Calculated properties

| Compound | Symmetry | Theory | Result | experiment |
|---|---|---|---|---|
| Hf2PtAl3 | P6_3/mmc, No. 194 | r2SCAN | plasma frequency 2.96 eV; rms Fermi velocity 3.14 ×10⁵ m/s; resistivity times mean free path 19.7 ×10⁻¹⁶ Ω m²; lowest plasma frequency 2.06 eV; highest plasma frequency 4.22 eV; resistivity times mean free path along best axis 10.8 ×10⁻¹⁶ Ω m² | - |
| MgIr2Ga | P4/mmm, No. 123 | r2SCAN | plasma frequency 6.97 eV; rms Fermi velocity 10.4 ×10⁵ m/s; resistivity times mean free path 10.9 ×10⁻¹⁶ Ω m²; lowest plasma frequency 6.94 eV; highest plasma frequency 7.02 eV; resistivity times mean free path along best axis 10.6 ×10⁻¹⁶ Ω m² | - |
| TiRh4Al3 | P4/mmm, No. 123 | r2SCAN | plasma frequency 4.01 eV; rms Fermi velocity 4.02 ×10⁵ m/s; resistivity times mean free path 14.0 ×10⁻¹⁶ Ω m² | - |
| Ba3Au4Zn7 | C2/m, No. 12 | r2SCAN | plasma frequency 3.55 eV; rms Fermi velocity 4.94 ×10⁵ m/s; resistivity times mean free path 21.2 ×10⁻¹⁶ Ω m²; lowest plasma frequency 2.74 eV; highest plasma frequency 4.50 eV; resistivity times mean free path along best axis 14.2 ×10⁻¹⁶ Ω m² | - |
| Y3Sn2Si2 | C2/m | r2SCAN | plasma frequency 3.30 eV; rms Fermi velocity 4.89 ×10⁵ m/s; resistivity times mean free path 23.5 ×10⁻¹⁶ Ω m²; lowest plasma frequency 2.91 eV; highest plasma frequency 3.66 eV; resistivity times mean free path along best axis 18.5 ×10⁻¹⁶ Ω m² | - |
| YCuGa2 | Cmcm, No. 63 | r2SCAN | plasma frequency 4.16 eV; rms Fermi velocity 5.52 ×10⁵ m/s; resistivity times mean free path 17.1 ×10⁻¹⁶ Ω m²; lowest plasma frequency 3.82 eV; highest plasma frequency 4.59 eV; resistivity times mean free path along best axis 13.7 ×10⁻¹⁶ Ω m² | - |
| IrAu2Sn6 | Immm, No. 71 | r2SCAN | plasma frequency 5.43 eV; rms Fermi velocity 7.99 ×10⁵ m/s; resistivity times mean free path 14.1 ×10⁻¹⁶ Ω m²; lowest plasma frequency 5.20 eV; highest plasma frequency 5.54 eV; resistivity times mean free path along best axis 13.4 ×10⁻¹⁶ Ω m² | - |
| YAl6 | P4/nbm, No. 125 | r2SCAN | plasma frequency 4.53 eV; rms Fermi velocity 9.03 ×10⁵ m/s; resistivity times mean free path 23.4 ×10⁻¹⁶ Ω m²; lowest plasma frequency 3.11 eV; highest plasma frequency 5.09 eV; resistivity times mean free path along best axis 19.4 ×10⁻¹⁶ Ω m² | - |
| YFe4B4 | P4_2/n, No. 86 | r2SCAN | plasma frequency 1.18 eV; rms Fermi velocity 1.24 ×10⁵ m/s; resistivity times mean free path 46.9 ×10⁻¹⁶ Ω m²; lowest plasma frequency 1.12 eV; highest plasma frequency 1.31 eV; resistivity times mean free path along best axis 42.2 ×10⁻¹⁶ Ω m² | - |
| Ca3AgGa | Cmcm, No. 63 | r2SCAN | plasma frequency 3.93 eV; rms Fermi velocity 4.96 ×10⁵ m/s; resistivity times mean free path 17.1 ×10⁻¹⁶ Ω m²; lowest plasma frequency 3.32 eV; highest plasma frequency 4.34 eV; resistivity times mean free path along best axis 14.4 ×10⁻¹⁶ Ω m² | - |
| Pd2Cu13 | P-1 | r2SCAN | plasma frequency 7.05 eV; rms Fermi velocity 8.55 ×10⁵ m/s; resistivity times mean free path 8.76 ×10⁻¹⁶ Ω m²; lowest plasma frequency 6.89 eV; highest plasma frequency 7.26 eV; resistivity times mean free path along best axis 8.44 ×10⁻¹⁶ Ω m² | - |
| ScZrSi | P-62m | r2SCAN | plasma frequency 1.51 eV; rms Fermi velocity 1.48 ×10⁵ m/s; resistivity times mean free path 34.4 ×10⁻¹⁶ Ω m²; lowest plasma frequency 1.36 eV; highest plasma frequency 1.57 eV; resistivity times mean free path along best axis 30.9 ×10⁻¹⁶ Ω m² | - |
| CsRb2CeI8 | P2/m | r2SCAN+rVV10 | plasma frequency 1.98 eV; rms Fermi velocity 3.26 ×10⁵ m/s; resistivity times mean free path 129 ×10⁻¹⁶ Ω m²; highest plasma frequency 3.41 eV; resistivity times mean free path along best axis 45.8 ×10⁻¹⁶ Ω m²; spin polarisation of current -8 % | - |
| Y6SnGe2Se3 | C2/m | r2SCAN+rVV10 | plasma frequency 2.06 eV; rms Fermi velocity 5.07 ×10⁵ m/s; resistivity times mean free path 61.9 ×10⁻¹⁶ Ω m²; lowest plasma frequency 1.92 eV; highest plasma frequency 2.29 eV; resistivity times mean free path along best axis 53.4 ×10⁻¹⁶ Ω m² | - |
| HfPd2Zn | Pmmn, No. 59 | r2SCAN | plasma frequency 4.41 eV; rms Fermi velocity 4.97 ×10⁵ m/s; resistivity times mean free path 14.2 ×10⁻¹⁶ Ω m²; lowest plasma frequency 4.09 eV; highest plasma frequency 4.61 eV; resistivity times mean free path along best axis 13.9 ×10⁻¹⁶ Ω m² | - |
| Ca2MgAg4Al3 | P-4m2, No. 115 | r2SCAN | plasma frequency 5.66 eV; rms Fermi velocity 7.54 ×10⁵ m/s; resistivity times mean free path 12.1 ×10⁻¹⁶ Ω m²; lowest plasma frequency 4.98 eV; highest plasma frequency 5.96 eV; resistivity times mean free path along best axis 10.6 ×10⁻¹⁶ Ω m² | - |
| La2Ni4AlSi | P-3m1, No. 164 | r2SCAN | plasma frequency 4.32 eV; rms Fermi velocity 4.12 ×10⁵ m/s; resistivity times mean free path 12.0 ×10⁻¹⁶ Ω m²; lowest plasma frequency 2.90 eV; highest plasma frequency 4.88 eV; resistivity times mean free path along best axis 9.65 ×10⁻¹⁶ Ω m² | - |
| Hf2V3Al | R-3m, No. 166 | r2SCAN | plasma frequency 1.71 eV; rms Fermi velocity 1.37 ×10⁵ m/s; resistivity times mean free path 24.8 ×10⁻¹⁶ Ω m²; lowest plasma frequency 1.67 eV; highest plasma frequency 1.79 eV; resistivity times mean free path along best axis 22.9 ×10⁻¹⁶ Ω m² | - |
| Co | P4132 | r2SCAN | plasma frequency 4.67 eV; rms Fermi velocity 3.77 ×10⁵ m/s; resistivity times mean free path 14.4 ×10⁻¹⁶ Ω m²; spin polarisation of current 90 % | Co (P63/mmc): plasma energy 3.97 eV (Drude fit by eye to infrared optical constants), product of resistivity and mean free path 12.2 10⁻¹⁶ Ω m² (film, by Fuchs' model, Fuchs-Sondheimer fit of resistivity against thickness) |
| CaAlSi | P6_3/mmc, No. 194 | r2SCAN | plasma frequency 3.03 eV; rms Fermi velocity 4.69 ×10⁵ m/s; resistivity times mean free path 27.2 ×10⁻¹⁶ Ω m²; lowest plasma frequency 2.37 eV; highest plasma frequency 3.31 eV; resistivity times mean free path along best axis 23.9 ×10⁻¹⁶ Ω m² | - |
| ZrMnCo2Ir2Al2 | P-4m2 | r2SCAN | plasma frequency 2.13 eV; rms Fermi velocity 3.63 ×10⁵ m/s; resistivity times mean free path 41.4 ×10⁻¹⁶ Ω m²; lowest plasma frequency 1.67 eV; highest plasma frequency 2.33 eV; resistivity times mean free path along best axis 35.4 ×10⁻¹⁶ Ω m² | - |
| Ca10Sb4O3 | I4/mmm, No. 139 | r2SCAN | plasma frequency 2.14 eV; rms Fermi velocity 3.34 ×10⁵ m/s; resistivity times mean free path 38.8 ×10⁻¹⁶ Ω m²; lowest plasma frequency 0.67 eV; highest plasma frequency 2.58 eV; resistivity times mean free path along best axis 27.1 ×10⁻¹⁶ Ω m² | - |
| Sc7P3 | P6_3mc, No. 186 | r2SCAN | plasma frequency 1.16 eV; rms Fermi velocity 1.35 ×10⁵ m/s; resistivity times mean free path 54.3 ×10⁻¹⁶ Ω m²; lowest plasma frequency 0.88 eV; highest plasma frequency 1.59 eV; resistivity times mean free path along best axis 30.9 ×10⁻¹⁶ Ω m² | - |
| Dy2Ni12As7 | P-6, No. 174 | r2SCAN | plasma frequency 1.95 eV; rms Fermi velocity 1.95 ×10⁵ m/s; resistivity times mean free path 28.0 ×10⁻¹⁶ Ω m²; lowest plasma frequency 1.31 eV; highest plasma frequency 2.84 eV; resistivity times mean free path along best axis 14.7 ×10⁻¹⁶ Ω m² | - |
| CaNi2SiP | P4/nmm | r2SCAN | plasma frequency 4.91 eV; rms Fermi velocity 5.01 ×10⁵ m/s; resistivity times mean free path 10.7 ×10⁻¹⁶ Ω m²; lowest plasma frequency 4.84 eV; highest plasma frequency 4.94 eV; resistivity times mean free path along best axis 10.3 ×10⁻¹⁶ Ω m² | - |
| SrPd3Au9 | C2/m, No. 12 | r2SCAN | plasma frequency 4.70 eV; rms Fermi velocity 6.97 ×10⁵ m/s; resistivity times mean free path 16.6 ×10⁻¹⁶ Ω m²; lowest plasma frequency 4.13 eV; highest plasma frequency 5.06 eV; resistivity times mean free path along best axis 15.0 ×10⁻¹⁶ Ω m² | - |
| TaRhPt4 | C2/m, No. 12 | r2SCAN | plasma frequency 4.49 eV; rms Fermi velocity 3.89 ×10⁵ m/s; resistivity times mean free path 10.4 ×10⁻¹⁶ Ω m²; lowest plasma frequency 4.28 eV; highest plasma frequency 4.71 eV; resistivity times mean free path along best axis 9.43 ×10⁻¹⁶ Ω m² | - |
| Sc2ZrAu4Zn2 | Amm2, No. 38 | r2SCAN | plasma frequency 3.04 eV; rms Fermi velocity 3.32 ×10⁵ m/s; resistivity times mean free path 19.4 ×10⁻¹⁶ Ω m²; lowest plasma frequency 2.08 eV; highest plasma frequency 4.25 eV; resistivity times mean free path along best axis 10.1 ×10⁻¹⁶ Ω m² | - |
| Fe2Pd9In | P4/mmm, No. 123 | r2SCAN | plasma frequency 4.30 eV; rms Fermi velocity 4.50 ×10⁵ m/s; resistivity times mean free path 15.4 ×10⁻¹⁶ Ω m²; lowest plasma frequency 4.06 eV; highest plasma frequency 4.41 eV; resistivity times mean free path along best axis 14.2 ×10⁻¹⁶ Ω m² | - |
| AgCo2Se4 | Fd-3m | r2SCAN | plasma frequency 2.65 eV; rms Fermi velocity 3.36 ×10⁵ m/s; resistivity times mean free path 24.5 ×10⁻¹⁶ Ω m² | - |
| Sc2PtAu | Amm2, No. 38 | r2SCAN | plasma frequency 4.07 eV; rms Fermi velocity 4.63 ×10⁵ m/s; resistivity times mean free path 14.8 ×10⁻¹⁶ Ω m²; lowest plasma frequency 3.38 eV; highest plasma frequency 4.40 eV; resistivity times mean free path along best axis 12.5 ×10⁻¹⁶ Ω m² | - |
| Ca2LaGaO | P4/mmm, No. 123 | r2SCAN | plasma frequency 1.18 eV; rms Fermi velocity 2.76 ×10⁵ m/s; resistivity times mean free path 113 ×10⁻¹⁶ Ω m²; lowest plasma frequency 0.77 eV; highest plasma frequency 1.34 eV; resistivity times mean free path along best axis 96.5 ×10⁻¹⁶ Ω m² | - |